{"formula": "TaNbP2", "sg": "Imm2", "case": "Imm2 order with 17% unlike pairs", "xc": "PET-OMAD-S (machine-learned potential)", "Hill shear modulus [GPa]": 100.2, "Hill Young's modulus EH [GPa]": 255.4, "VRH Poisson's ratio": 0.275, "longitudinal sound velocity vl (polycrystalline) [km/s]": 5.989, "vt (polycrystal) [km/s]": 3.339, "ΘD (elastic) [K]": 443.8}
{"formula": "As2S3", "sg": "C2/m, No. 12", "case": "with the lattice vectors of As2Se3", "xc": "PBE+D3(BJ)", "Hill shear modulus [GPa]": 12.13, "Hill Young's modulus EH [GPa]": 26.59, "VRH Poisson's ratio": 0.096, "experiment": "unstrained As2S3 (amorphous): shear modulus = 6.1 GPa, Young's modulus = 15.9 GPa (298 K), Poisson's ratio = 0.295"}
{"formula": "alpha-cristobalite-like CO2", "sg": "P4_12_12, No. 92", "xc": "PBE", "Hill shear modulus [GPa]": 134.5, "Hill Young's modulus EH [GPa]": 298.1, "elastic stiffness constant C11 [GPa]": 327.9, "elastic stiffness constant C12 [GPa]": 23.32, "elastic stiffness constant C13 [GPa]": 59.19, "elastic stiffness constant C33 [GPa]": 213.6, "experiment": "CO2 (solid, Pa-3): Young's modulus = 13.12 GPa (80 K)"}
{"formula": "KTlCl2", "sg": "P-3m1, No. 164", "case": "with the lattice vectors of KTlBr2", "xc": "PBEsol", "Hill shear modulus [GPa]": 6.31, "Hill Young's modulus EH [GPa]": 15.70, "elastic stiffness constant C11 [GPa]": 17.94, "elastic stiffness constant C12 [GPa]": 6.19, "elastic stiffness constant C13 [GPa]": 4.62}
{"formula": "PbFCl-type LaOI", "xc": "r²SCAN", "Hill shear modulus [GPa]": 17.09, "Hill Young's modulus EH [GPa]": 41.02, "elastic stiffness constant C11 [GPa]": 99.94, "elastic stiffness constant C12 [GPa]": 21.25, "elastic stiffness constant C13 [GPa]": 8.42}
{"formula": "Hf2Zr2N3", "sg": "R3m, No. 160", "xc": "MACE-MPA-0 (machine-learned potential)", "Hill shear modulus [GPa]": 90.06, "Hill Young's modulus EH [GPa]": 237.1, "elastic stiffness constant C11 [GPa]": 378.0, "elastic stiffness constant C12 [GPa]": 143.3, "elastic stiffness constant C13 [GPa]": 137.4, "elastic stiffness constant C33 [GPa]": 347.9}
{"formula": "SnO", "sg": "P4/nmm, No. 129", "case": "with the lattice vectors of PbO", "xc": "LDA", "Hill shear modulus [GPa]": 19.27, "Hill Young's modulus EH [GPa]": 44.06, "elastic stiffness constant C11 [GPa]": 64.88, "elastic stiffness constant C12 [GPa]": 48.86, "elastic stiffness constant C13 [GPa]": 2.95}
{"formula": "YScN2", "sg": "P4/mmm, No. 123", "xc": "MACE-MPA-0 (machine-learned potential)", "Hill shear modulus [GPa]": 142.6, "Hill Young's modulus EH [GPa]": 339.8, "elastic stiffness constant C11 [GPa]": 374.9, "elastic stiffness constant C12 [GPa]": 79.05, "elastic stiffness constant C13 [GPa]": 94.10, "elastic stiffness constant C33 [GPa]": 368.5}
{"formula": "NaLaHf2O6", "sg": "P4/mmm, No. 123", "xc": "SevenNet-l3i5 (machine-learned potential)", "Hill shear modulus [GPa]": 80.49, "Hill Young's modulus EH [GPa]": 208.6, "elastic stiffness constant C11 [GPa]": 317.1, "elastic stiffness constant C12 [GPa]": 70.97, "elastic stiffness constant C13 [GPa]": 105.4, "elastic stiffness constant C33 [GPa]": 338.5}
{"formula": "TiPtS4", "sg": "P2/m, No. 10", "xc": "PBE+D3(BJ)", "Hill shear modulus [GPa]": 29.24, "Hill Young's modulus EH [GPa]": 72.18, "VRH Poisson's ratio": 0.234}
{"formula": "6H-ZnS", "sg": "P63mc", "xc": "PBE", "Hill shear modulus [GPa]": 33.15, "Hill Young's modulus EH [GPa]": 85.80, "elastic stiffness constant C11 [GPa]": 116.8, "elastic stiffness constant C12 [GPa]": 51.92, "elastic stiffness constant C13 [GPa]": 38.76, "experiment": "ZnS (F-43m): Young's modulus = 74 GPa (polycrystal, standard CVD); ZnS (sphalerite, F-43m): shear modulus = 32.3 GPa (isotropic polycrystalline average)"}
{"formula": "MgTa2O6", "sg": "Cmmm", "xc": "SevenNet-0 (machine-learned potential)", "Hill shear modulus [GPa]": 80.48, "Hill Young's modulus EH [GPa]": 208.4, "total energy with respect to the P42/mnm-ordered phase [meV/atom]": 42.88, "VRH Poisson's ratio": 0.295, "longitudinal sound velocity vl (polycrystalline) [km/s]": 6.053, "vt (polycrystal) [km/s]": 3.265}
{"formula": "LaAl7N8", "sg": "P4/mmm, No. 123", "xc": "PET-OMat-S (machine-learned potential)", "Hill shear modulus [GPa]": 56.69, "Hill Young's modulus EH [GPa]": 151.5, "elastic stiffness constant C11 [GPa]": 366.9, "elastic stiffness constant C12 [GPa]": 5.96, "elastic stiffness constant C13 [GPa]": 99.72, "elastic stiffness constant C33 [GPa]": 246.9}
{"formula": "K6BiAs", "sg": "P4/mmm, No. 123", "xc": "MACE-MPA-0 (machine-learned potential)", "Hill shear modulus [GPa]": 5.64, "Hill Young's modulus EH [GPa]": 14.82, "elastic stiffness constant C11 [GPa]": 24.89, "elastic stiffness constant C12 [GPa]": 3.31, "elastic stiffness constant C13 [GPa]": 11.93, "elastic stiffness constant C33 [GPa]": 14.85}
{"formula": "Ag2CuO3", "sg": "C2/c, No. 15", "xc": "MACE-MPA-0 (machine-learned potential)", "Hill shear modulus [GPa]": 13.83, "Hill Young's modulus EH [GPa]": 39.46}
{"formula": "PbCdSSe", "sg": "P4/mmm, No. 123", "xc": "MACE-MPA-0 (machine-learned potential)", "Hill shear modulus [GPa]": 24.46, "Hill Young's modulus EH [GPa]": 63.04, "elastic stiffness constant C11 [GPa]": 83.27, "elastic stiffness constant C12 [GPa]": 42.71, "elastic stiffness constant C13 [GPa]": 25.26, "elastic stiffness constant C33 [GPa]": 94.37}
{"formula": "GePbCSn", "sg": "P-4m2, No. 115", "xc": "PET-OMat-S (machine-learned potential)", "Hill shear modulus [GPa]": 24.95, "Hill Young's modulus EH [GPa]": 65.53, "elastic stiffness constant C11 [GPa]": 91.09, "elastic stiffness constant C12 [GPa]": 38.19, "elastic stiffness constant C13 [GPa]": 47.68, "elastic stiffness constant C33 [GPa]": 77.33}
{"formula": "PdAuSn8", "sg": "C222, No. 21", "xc": "PET-OMat-S (machine-learned potential)", "Hill shear modulus [GPa]": 15.60, "Hill Young's modulus EH [GPa]": 42.39}
{"formula": "antifluorite Mg2Sn", "sg": "Fm-3m, No. 225", "xc": "PBEsol", "Hill shear modulus [GPa]": 28.08, "Hill Young's modulus EH [GPa]": 69.53, "elastic stiffness constant C11 [GPa]": 76.41, "elastic stiffness constant C12 [GPa]": 28.10, "elastic stiffness constant C44 [GPa]": 31.06, "VRH Poisson's ratio": 0.238, "experiment": "shear modulus = 34.2 GPa (single crystal, isotropic average of measured single-crystal elastic constants), C11 = 82.4 GPa, C12 = 20.8 GPa, C44 = 36.6 GPa (sound velocities)"}
{"formula": "InGa2N2Sb", "sg": "Imm2, No. 44", "xc": "PET-OMat-S (machine-learned potential)", "Hill shear modulus [GPa]": 38.26, "Hill Young's modulus EH [GPa]": 98.48, "VRH Poisson's ratio": 0.287, "longitudinal sound velocity vl (polycrystalline) [km/s]": 4.509, "vt (polycrystal) [km/s]": 2.466, "ΘD (elastic) [K]": 313.7}
{"formula": "In2NP", "sg": "P-4m2, No. 115", "xc": "vdW-DF-C09", "Hill shear modulus [GPa]": 32.77, "Hill Young's modulus EH [GPa]": 87.07, "elastic stiffness constant C11 [GPa]": 141.5, "elastic stiffness constant C12 [GPa]": 46.41, "elastic stiffness constant C13 [GPa]": 69.55, "elastic stiffness constant C33 [GPa]": 108.7}
{"formula": "Ti2N2O", "sg": "I4/mmm, No. 139", "xc": "r²SCAN", "Hill shear modulus [GPa]": 46.39, "Hill Young's modulus EH [GPa]": 128.3, "VRH Poisson's ratio": 0.383, "longitudinal sound velocity vl (polycrystalline) [km/s]": 8.623, "vt (polycrystal) [km/s]": 3.761}
{"formula": "Sc3GaP4", "sg": "Cm, No. 8", "xc": "PET-MAD-S 1.6 (machine-learned potential)", "Hill shear modulus [GPa]": 14.98, "Hill Young's modulus EH [GPa]": 42.01, "VRH Poisson's ratio": 0.403, "longitudinal sound velocity vl (polycrystalline) [km/s]": 5.757, "vt (polycrystal) [km/s]": 2.325, "ΘD (elastic) [K]": 269.5}
{"formula": "Ca4PSbO", "sg": "Amm2, No. 38", "case": "Amm2 configuration, 67% heteroatomic pairs", "xc": "MACE-MPA-0 (machine-learned potential)", "Hill shear modulus [GPa]": 32.31, "Hill Young's modulus EH [GPa]": 79.88, "highest phonon frequency at q = 0 for the cell used in the calculation [cm^-1]": 421.2, "total energy with respect to the I4mm-ordered phase [meV/atom]": 16.43}